DFT results

Sb4GaVO10 (space group Cm), -1.6% biaxial strain in the (001) plane | GGA-PBE | V/N: 15.0 Å³/atom
AlBNP (space group P3m1, no. 156), under biaxial strain of -2% in the (0001) plane | GGA-PBEsol | softest optical mode frequency at q = 0 (negative if unstable): 179.6 cm⁻¹
ilmenite TiNiO₃ (space group R3̄, no. 148) | PET-OMat-S (machine-learned potential) | V/N: 10.4 Å³/atom; vs experiment: volume 10.08 Å³/atom (diffraction)
TiCo (space group Pm3̄m, no. 221), at the lattice parameters of CoGa | GGA-PBEsol | average DOS within approximately ±0.2 eV of the Fermi level: 1.257 states/eV per atom | average band velocity magnitude at E_F: 3.461 10⁵ m/s | largest atomic spin magnetic moment: 0.000 μB
Cr2O3 (space group R-3c), +1% biaxial strain in the (11-20) plane, other dimensions held | PET-OMat-S (machine-learned potential) | energy relative to the unstrained structure: 2.806 meV atom⁻¹ | mean in-plane stress (negative in compression): 4.300 GPa
TiHfN (space group Cmmm, no. 65), (010) plane strained biaxially by -3%, remaining dimensions unchanged | GGA-PBE | average DOS within approximately ±0.2 eV of the Fermi level: 0.456 states/eV per atom | energy relative to the unstrained structure: 40.62 meV atom⁻¹ | mean in-plane stress (negative in compression): -16.50 GPa
rutile HfO₂ | GW (G₀W₀@PBEsol) | computed energy band gap: 5.65 eV; vs experiment: HfO2 (phase not stated): band gap 6.0 eV
PtW₃ (space group P2/m, no. 10) | GGA-PBE | formation energy: 0.10 eV/atom
GaInAlN₃ (space group I4mm, no. 107) | SevenNet-l3i5 (machine-learned potential) | V/N: 11.3 Å³/atom
zinc-blende GaP (space group F-43m) | GGA-PBEsol | V/N: 20.1 Å³/atom; vs experiment: volume 20.24 Å³/atom (diffraction)
WTe₂, freestanding sheet | HSE | computed lowest direct bandgap: 1.673 eV
Nb₂CSi (space group R3̄m, no. 166) | PET-OMat-S (machine-learned potential) | C44: 26.31 GPa | VRH Poisson's ratio: 0.404 | longitudinal sound speed in the polycrystalline material: 5.912 km s⁻¹ | polycrystalline transverse sound velocity: 2.369 km s⁻¹ | Debye temperature derived from elastic moduli: 328.3 K
B-Ta₂O₅, under biaxial strain of +1.2% in the (001) plane | r²SCAN | computed energy band gap: 3.53 eV; vs experiment: unstrained Ta2O5 (phase not stated): band gap 4.0 eV
VSSe (space group P6̄m2, no. 187) | GGA-PBE | magnetization M: 0.23 μ_B/atom
PbSi5N8 (space group R-3m) | GFN1-xTB (tight binding) | computed lowest direct bandgap: 1.902 eV
AuInSb₂ (space group P3m1, no. 156) | DFT-LDA | average DOS within approximately ±0.2 eV of the Fermi level: 0.582 states/eV per atom | average band velocity magnitude at E_F: 5.965 10⁵ m/s